First-principles data

crystal	symmetry	functional	remark	ω_max(Γ) [1/cm]	expt.
YAgS₂	I4₁md, no. 109	r2SCAN	without LO-TO splitting	298	-
LiBTe₂	I4̄2d, no. 122	r²SCAN+rVV10	without LO-TO splitting	545	-
CaC₄O₄ (calcium squarate)	C2/m, no. 12	r2SCAN	without LO-TO splitting	1843	-
Pb₂TeSe	R3̄m, no. 166	HSE06+D3	without LO-TO splitting	133	-
KNa₂PO₄	I4̄2m, no. 121	r2SCAN	without LO-TO splitting	1003	-
RaPbHf₂S₆	R3, no. 146	r²SCAN+rVV10	without LO-TO splitting	439	-
Be(N₃)Cl	C2/m, no. 12	r²SCAN+rVV10	without LO-TO splitting	2279	-
Cu₂CdTiSe₄	I4̄2m, no. 121	r²SCAN+rVV10	without LO-TO splitting	330	-
IrSi₃As₃	Cm, no. 8	r²SCAN+rVV10	without LO-TO splitting	476	-
K2Li(BF4)3	P-3c1	r²SCAN+rVV10	without LO-TO splitting	1176	-
KICl	I4/mmm	r²SCAN+rVV10	without LO-TO splitting	205	-
KAlF₄ (potassium aluminum tetrafluoride)	P4/mbm, no. 127	r2SCAN	without LO-TO splitting	665	-
LiSnN	P6₃mc, no. 186	r²SCAN+rVV10	without LO-TO splitting	557	-
LiMgVO₄	Imma, no. 74	r2SCAN	without LO-TO splitting	862	-
SbSeI (antimony selenoiodide)	P3m1, no. 156	r2SCAN	without LO-TO splitting	196	SbSeI (Pnma): highest zone-centre phonon 206 cm⁻¹ (film, Raman scattering)
ilmenite silver antimonate	R3̄, no. 148	r2SCAN	without LO-TO splitting	648	-